Simulation summary

According to r2SCAN+rVV10, ScCr2As2 [P-3m1] has a volume of 18.4 Å³/atom.
At the r2SCAN+U level, Rh2WO6 [P4_2/mnm] shows a volume of 10.8 Å³/atom.
According to r2SCAN, Ba2WPN5 [P2_1] has a volume of 17.6 Å³/atom.
At the HSE06 level, Ni2HfO3(O2) [Pnnm] shows a volume of 9.8 Å³/atom.
At the r2SCAN level, BaAg2MnO6 [P21] shows a volume of 15.0 Å³/atom.
According to r2SCAN, Sr2LaScO5 [P2_1] has a volume of 15.5 Å³/atom.
According to r2SCAN+U+rVV10, CoSbO2(PO4) [P2_1/c] has a volume of 11.3 Å³/atom.
At the r2SCAN+U level, tetragonal BiFeO3 shows a volume of 13.3 Å³/atom. In experiments on BiFeO3 (R3c), the volume is 12.40 Å³/atom (10 K, diffraction).